Calculated properties

## pyrite cobalt disulfide
vdW-DF2 results
atomic volume: 15.8 A^3/atom
experiment: volume = 14.16 Å³/atom (295 K, diffraction)

## δ-TaN in Fm-3m
HSEsol results
atomic volume: 10.3 A^3/atom
experiment: TaN (P6/mmm): volume = 11.31 Å³/atom (diffraction)

## In4(P2S6)3 in P21/c
revPBE results
remark: it relaxed far from the starting structure
atomic volume: 32.9 A^3/atom
experiment: volume = 22.39 Å³/atom (diffraction)

## Cl2Cu3H6MgO6 in P-3m1, #164
HSE06+D3 results
atomic volume: 10.5 A^3/atom
experiment: volume = 10.88 Å³/atom (293 K, diffraction)

## γ-copper(I) bromide
PBE results
atomic volume: 23.4 A^3/atom
experiment: volume = 23.03 Å³/atom (diffraction)

## orthorhombic iodine in Cmce, #64
BLYP results
remark: it relaxed far from the starting structure
atomic volume: 105.5 A^3/atom
experiment: volume = 41.15 Å³/atom (100 K, diffraction)

## Cu3SbSe4 in I-42m, #121
OFR2 results
atomic volume: 22.2 A^3/atom
experiment: volume = 22.59 Å³/atom (diffraction)

## B2 ZrRu in Pm-3m
PBE0 results
atomic volume: 17.2 A^3/atom
experiment: volume = 17.16 Å³/atom (diffraction)

## B1 lutetium nitride
r²SCANh results
atomic volume: 13.3 A^3/atom
experiment: volume = 13.53 Å³/atom (diffraction)

## vanadyl molybdate in P4/n, #85
AM05 results
atomic volume: 14.8 A^3/atom
experiment: volume = 13.30 Å³/atom (diffraction)

## Bi2O6Sr in P-31m, #162
BEEF-vdW results
atomic volume: 16.9 A^3/atom
experiment: volume = 15.77 Å³/atom (diffraction)

## Co3S2Sn2 in R-3m, #166
BEEF-vdW results
atomic volume: 16.1 A^3/atom
experiment: volume = 15.54 Å³/atom (diffraction)

## KS4SiYb in P2_1, #4
BEEF-vdW results
atomic volume: 25.8 A^3/atom
experiment: volume = 24.10 Å³/atom (298 K, diffraction)

## lanthanum copper oxytelluride in P4/nmm, #129
vdW-DF3-opt2 results
atomic volume: 20.1 A^3/atom

## YCl3 in C2/m
MACE-MPA-0 (a learned potential that was trained on PBE), at its own relaxed structure and not DFT's results
atomic volume: 36.9 A^3/atom
experiment: volume = 31.05 Å³/atom (diffraction)

## gadolinium dicarbide in I4/mmm, #139
PBE results
atomic volume: 14.6 A^3/atom

## alpha-cobalt(II) iodide in P-3m1, #164
optB86b-vdW results
atomic volume: 27.0 A^3/atom

## B15Na in Imma, #74
r²SCANh results
atomic volume: 7.9 A^3/atom
experiment: volume = 7.92 Å³/atom (diffraction)

## LuRh2 Laves phase
B3LYP results
atomic volume: 17.6 A^3/atom
experiment: volume = 16.58 Å³/atom (diffraction)

## zirconium trichloride in P6_3/mcm, #193
HSE06+D3 results
atomic volume: 25.6 A^3/atom
experiment: ZrCl3 (C2/m): volume = 40.84 Å³/atom (diffraction)

## iron aluminate spinel
vdW-DF2 results
atomic volume: 10.3 A^3/atom
experiment: volume = 9.69 Å³/atom (diffraction)

## MgBr2 in P-3m1
revTPSS results
remark: it relaxed far from the starting structure
atomic volume: 33.9 A^3/atom

## orthorhombic zinc germanium nitride in Pna2_1, #33
r²SCAN0 results
atomic volume: 11.2 A^3/atom
experiment: volume = 11.40 Å³/atom (diffraction)

## orthorhombic copper germanate
r2SCAN results
atomic volume: 12.2 A^3/atom
experiment: volume = 11.95 Å³/atom (diffraction)